First-principles data

crystal	symmetry	system	functional	volume per atom [Å^3/atom]	experiment
CuMg2ScSe4	Cm	-	r²SCAN	22.6	-
Ni5AlSiTe2	I4mm, no. 107	-	r²SCAN	14.7	-
Ni2Pd5	P-3	-	r²SCAN	14.0	-
Cu2MnGeSe4	Pmn21, no. 31	-	HSE06	22.8	-
CrVO4-type ferric vanadate	-	-	HSE06	11.9	volume = 11.86 Å³/atom (diffraction)
Ca5V3O13	P-3, no. 147	-	r²SCAN+U	13.6	-
ThRu2Ga2	Fddd, no. 70	-	r²SCAN	18.8	-
Nd5RuGe3	Pnma	no spin	r²SCAN	26.0	-
Cs8NaLi3Ge12As4	R3, no. 146	-	r²SCAN	32.6	-
ScIr3Sn2	P-6m2, no. 187	-	r²SCAN	19.8	-
LaZn3As3	P63/mmc, no. 194	-	r²SCAN	22.5	LaZn3As3 (Pnma): volume = 21.41 Å³/atom (296 K, diffraction)
holmium tetraboride (HoB4)	P4/mbm, no. 127	-	r²SCAN	10.0	-